compound & symmetry & case & theory & remark & result & experiment \\
\hline
2H-tungsten diselenide & P6$_3$/mmc & biaxial ε$_∥$ = -1.2%, (0001) plane & PBE+D3(BJ) & - & V/N 19 Å^3/atom & unstrained WSe2 (P63/mmc): volume = 20.26 Å³/atom (diffraction) \\
HfTiZr2O8 & P-1 & -3% biaxial strain in the (001) plane & MACE-MPA-0 (machine-learned potential) & - & E$_{strain}$ 23.18 meV atom⁻¹; average in-plane stress (σ$_{xx}$ + σ$_{yy}$)/2 (tensile > 0) -10.26 GPa & - \\
rhombohedral HgGaTe$_2$ & R$\bar{3}$m & same cell size and shape as InGaTe$_2$ & DFT (r2SCAN) & doubtful & electronic density of states near the Fermi level (within about 0.2 eV) 0.211 states/eV per atom & - \\
elpasolite Cs2LiLaCl6 & Fm-3m & - & vdW-DF-cx & doubtful & orientationally averaged effective hole mass (harmonic average) 1.816 m0 & - \\
hexagonal potassium antimonide & - & - & DFT (LDA) & - & calculated bandgap energy 0.4 eV & band gap = 1.1 eV (hexagonal, Na3As type, n-type) \\
PbCdSSe & R3m & +3% biaxial strain in the (0001) plane, other dimensions held & r2SCAN+rVV10 & - & orientationally averaged effective hole mass (harmonic average) 0.588 m0; E$_{strain}$ 15.65 meV atom⁻¹; average in-plane stress (σ$_{xx}$ + σ$_{yy}$)/2 (tensile > 0) 3.251 GPa & - \\
hexagonal LaIn$_3$Si$_2$ & P6/mmm & - & PET-OMAD-S (machine-learned potential) & - & elastic constant C$_{44}$ 6.30 GPa & - \\
rhombohedral BiSb$_7$Te$_{12}$ & R3m & biaxial ε$_∥$ = -1%, (0001) plane & hybrid DFT (HSE06) & - & calculated direct gap E$_g$,dir 0.203 eV & - \\
In2Ga3AlP6 & P3m1 & - & AM05 & doubtful: it includes the strain energy of another functional's geometry & E$_{form}$ -0.3 eV/atom & - \\
tetragonal ordered AlP$_{0.5}$As$_{0.5}$ & P$\bar{4}$m2 & ε_[110] = -1%, uniaxial & HSE06@PBE & - & calculated bandgap energy 2.0 eV & - \\
tetragonal Mn$_6$ZnGeC$_2$ & P4/mmm & - & PET-OMat-S (machine-learned potential) & - & V/N 11 Å^3/atom & - \\
tetragonal LaSi$_2$NbO$_8$ & I$\bar{4}$m2 & - & DFT (PBE) & doubtful & CBM effective mass 6.12 m0 & - \\
trigonal ordered Sn$_{0.25}$Si$_{0.75}$ & P3m1 & biaxial ε$_∥$ = +0.8%, (0001) plane & hybrid DFT (HSE06) & - & calculated bandgap energy 0.5 eV & - \\
RuPtCu2Al8 & C222, No. 21 & - & DFT (PBEsol) & - & calculated bandgap energy 0.0 eV & - \\
trigonal ScMn$_2$Sb$_2$ & P$\bar{3}$m1 & biaxial ε$_∥$ = +2.4%, (0001) plane & AM05 & - & net magnetization 0.0 μB per atom & - \\
WMoS2Se2 & P-6m2 & +3% biaxial strain in the (0001) plane, other dimensions held & r2SCAN+rVV10 & - & E$_{strain}$ 27.20 meV atom⁻¹; average in-plane stress (σ$_{xx}$ + σ$_{yy}$)/2 (tensile > 0) 7.175 GPa & - \\